Benchmark for CuC4ONH7Cl (C2/m)

Volume
- lab: 10.60 Å³/atom (100 K, diffraction)
- calculated, r²SCAN+rVV10: 10.04 Å³/atom